formula; symmetry; case; method; remark; result; experiment
Zr2CO; R-3m; +1% uniaxial strain along [0001], other dimensions held; OFR2; -; "near-Fermi-level density of states (DOS, window half-width ≈ 0.2 eV) 0.304 states/eV per atom; average band velocity magnitude at EF 6.496 10⁵ m/s; elastic strain energy 0.994 meV atom⁻¹; uniaxial stress (+ tensile, − compressive) 3.162 GPa"; -
Ba2SrS3; Immm; -; GGA-PBEsol; -; "speed of sound (shear waves, polycrystal) 2.582 km s⁻¹; Debye characteristic temperature from elastic data 274.4 K"; -
ScGaAlN3; Imm2; at 7.5 GPa; PET-OMAD-S (machine-learned potential); -; "isotropic average of the lattice thermal conductivity tensor at room temperature 11.62 W/m·K; average lattice thermal conductivity of the isotopically pure crystal at room temperature 11.65 W/m·K"; -
SrZnPt₂Sn; I4̄m2, #119; -; PET-MAD-S 1.6 (machine-learned potential); -; K0 93 GPa; -
In₃GaSe₄; R3m, #160; -0.8% uniaxial strain along [11-20]; rVV10; without LO-TO splitting; highest optical phonon frequency at Γ 242 cm-1; -
HfPtSn2S8; C2/m; -; r²SCAN+D3(BJ)-ATM+SOC; doubtful: it includes the strain energy of another functional's geometry; formation energy -0.8 eV atom⁻¹; -
HfIrGe; P6̄m2, #187; -; optB88-vdW; -; lowest ω_opt(Γ) (< 0 if imaginary) 90.69 cm-1; -
CdZrSeO6; P312; on the lattice of CdTiSeO6; HSE; -; lowest ω_opt(Γ) (< 0 if imaginary) -88.85 cm-1; -
β-TaNO; P2₁/c, #14; -; r²SCAN-L; -; average volume per atom 11 Å3/atom; volume 10.76 Å³/atom (diffraction)
TaAgCu₄; F4̄3m, #216; -; r²SCAN+rVV10; -; average volume per atom 13 Å3/atom; -
NiPd5; Cmmm; -; v2-sregTM; -; "near-Fermi-level density of states (DOS, window half-width ≈ 0.2 eV) 1.425 states/eV per atom; DOS spin polarization near EF -51.20 %; highest spin moment of any atom 1.026 Bohr magnetons"; -
CoB; Cmcm; -; vdW-DF-cx; -; "near-Fermi-level density of states (DOS, window half-width ≈ 0.2 eV) 0.364 states/eV per atom; average band velocity magnitude at EF 3.159 10⁵ m/s"; -
NaRh₃B; P6/mmm, #191; -; HSE; -; average volume per atom 14 Å3/atom; -
La₂PdCu; Fm3̄m, #225; -; GGA-PBEsol; doubtful; average band velocity magnitude at EF 3.792 10⁵ m/s; -
NaLuRuH₆; F4̄3m, #216; -; mBEEF; doubtful; directionally averaged hole effective mass (harmonic mean) 8.801 m_e; -
calcium zinc oxysulfide (CaZnOS); P6₃mc, #186; -; SevenNet-0+D3(BJ) (machine-learned potential); -; lowest ω_opt(Γ) (< 0 if imaginary) 68.56 cm-1; -
Sn3Si4C3; R3m; +1% biaxial strain in the (0001) plane; r²SCAN+SOC; -; average volume per atom 18 Å3/atom; -
Na₂YCuI₅Br; P1, #1; -; r²SCAN+D3(BJ)-ATM; doubtful; directionally averaged hole effective mass (harmonic mean) 1.281 m_e; -
TiAuIn₂; P4/mmm, #123; -; optB88-vdW; -; average volume per atom 20 Å3/atom; -
NaBiSeTe; R3m, #160; -; r²SCAN; -; "a 4.338 Å; c lattice constant 21.96 Å; volumetric mass density 6.104 g/cc; nearest-neighbor distance averaged over all atoms 3.033 Å"; -
Cd₂MgZn₃Te₆; P1, #1; -; GGA-PBEsol; -; average electron effective mass 0.09 m_e; -
Mg₂ZnO₃; Cmcm, #63; -; PET-OMat-S (machine-learned potential); -; average volume per atom 12 Å3/atom; -
CoNi₃Ga₄Ge₄; I4̄2m, #121; -1.2% uniaxial strain along [110]; GGA-PBEsol; -; average volume per atom 14 Å3/atom; -
Ca₂Rh₃Co₂B₄; Fmmm, #69; -; r²SCAN+rVV10; -; near-Fermi-level density of states (DOS, window half-width ≈ 0.4 eV) 0.327 states/eV per atom; -
VMoSiGe; Pmm2, #25; -; r²SCAN; -; formation energy -0.1 eV atom⁻¹; -
Ba2Y2O5; C2/m; -3% uniaxial strain along [100]; ωB97X; -; computed band gap Eg 9.1 eV; -
K₂PbSnAs₂; P3m1, #156; -; r²SCAN; -; "a 4.212 Å; c lattice constant 12.68 Å; volumetric mass density 4.721 g/cc; nearest-neighbor distance averaged over all atoms 2.944 Å"; -
Sc₂ZnO₄; R3m, #160; at 8 GPa; AM05; -; average volume per atom 12 Å3/atom; -
Ni₄CuAgAl₆; C2/m, #12; -; GGA-PBEsol; -; average volume per atom 13 Å3/atom; -
KMgPCl₆; P312, #149; +1.2% biaxial strain in the (10-10) plane; SevenNet-0+D3(BJ) (machine-learned potential); -; average volume per atom 29 Å3/atom; -
Ca₃SnPb₂Se₆; C2/m, #12; -; GGA-PBEsol; -; formation energy -1.3 eV atom⁻¹; -
AuCu; C2/m, #12; -; HSEsol; -; average volume per atom 14 Å3/atom; AuCu (P4/mmm): volume 14.39 Å³/atom (diffraction)